DFT results

tetragonal C2 Si1 Ti1 (P-4m2)
functional: PBEsol
remark: without LO-TO splitting
top zone-centre optical mode: 762 cm-1

cubic As1 Ta3 (Pm-3n)
functional: MACE-MPA-0 (machine-learned potential)
average volume per atom: 17.2 Å3/atom
lab value: As1 Ta3 (C2/c): volume 17.00 Å³/atom (diffraction)

triclinic Al1 Br2 I1 (P-1)
functional: DD-PBE0
calculated E_gap: 5.90 eV

monoclinic Cs1 I2 In1 (C2/c)
functional: PBEsol
ΔH_f: -1.10 eV/atom